First-principles data

MgCaS$_{2}$O$_{8}$ (P$\bar{3}$m1) | r2SCAN | volume: 12.3 Å3/atom
Cu$_{2}$PdY$_{3}$ (P4/mmm) | r2SCAN+rVV10 | volume: 20.7 Å3/atom
Ta2VCo3 (P63/mmc) | r2SCAN | volume: 12.9 Å3/atom
Al$_{4}$NiPtRu$_{2}$ (R$\bar{3}$m) | r2SCAN+rVV10 | volume: 13.0 Å3/atom
In$_{2}$Y$_{6}$N (Fm$\bar{3}$m) | PBEsol | volume: 24.5 Å3/atom
Nb4Cu8Al3Ga (I4/mmm) | PBEsol | volume: 13.7 Å3/atom
HfZrW4O16 (C2/m) | PET-MAD-S 1.6+D3(BJ) (machine-learned potential) (remark: doubtful: it relaxed to a cell whose proportions differ from the given one's by over 8%) | volume: 14.9 Å3/atom
Al$_{4}$SnInNi$_{8}$Y$_{2}$ (C2/m) | HSE06 | volume: 15.4 Å3/atom
Ga$_{5}$Mg (C2/m) | MACE-MPA-0 (machine-learned potential) | volume: 18.8 Å3/atom
Cd$_{3}$MgSTe$_{3}$ (R3m) | PET-OMat-S (machine-learned potential) | volume: 33.2 Å3/atom
KAg3ZrSeS3 (R3m) | HSE06 | volume: 28.2 Å3/atom
Na$_{5}$H$_{4}$F (C2/m) | HSE06 | volume: 13.5 Å3/atom
CdLi$_{2}$GeSe$_{3}$Te (Cm) | PBEsol | volume: 25.3 Å3/atom
CaSn2Ge2O9 (C2) | r2SCAN | volume: 13.6 Å3/atom
Zn$_{2}$RuHf$_{3}$ (P4/mmm) | PBEsol | volume: 17.0 Å3/atom
AuMgSb (F$\bar{4}$3m) | r2SCAN+D3(BJ) | volume: 22.2 Å3/atom
AgAuCu4I4Br4 (Imm2) | PBEsol | volume: 28.6 Å3/atom
Y2LuScO6 (P21/c) | r2SCAN | volume: 12.9 Å3/atom
Cr$_{2}$ReO$_{6}$ (P4$_{2}$/mnm) | PBEsol | volume: 10.0 Å3/atom [lab value: volume = 10.22 Å³/atom (diffraction)]
Mo$_{5}$Ti$_{2}$Ta$_{2}$ (Fmm2) | r2SCAN | volume: 16.2 Å3/atom
V7Pd (Im-3m) | PBEsol | volume: 13.1 Å3/atom
ullmannite-type IrSbSe (P213) | PET-MAD-S 1.6 (machine-learned potential) | volume: 20.3 Å3/atom
SnRu$_{2}$Er (I4/mmm) | r2SCAN | volume: 17.4 Å3/atom
K2SrZn2S4 (C2/m) | HSE06 | volume: 26.0 Å3/atom
KNa5As2 (Immm) | PBEsol | volume: 30.5 Å3/atom
AlIrF$_{6}$ (R$\bar{3}$) | r2SCAN+rVV10 | volume: 11.0 Å3/atom
La4Ag3Sn (I4/mmm) | PBEsol | volume: 27.3 Å3/atom
Pt$_{4}$Co$_{2}$Mn$_{3}$Fe (Amm2) | PET-OMat-S (machine-learned potential) (remark: not the ground state) | volume: 14.0 Å3/atom
SnCuPd (I4/mmm) | r2SCAN | volume: 16.6 Å3/atom
AlGa$_{2}$AsTeS$_{2}$ (Cm) | PBEsol | volume: 23.8 Å3/atom
AsP3 (Pm) | rVV10 | volume: 20.9 Å3/atom
CuAgCo (P2/m) | PBEsol | volume: 12.9 Å3/atom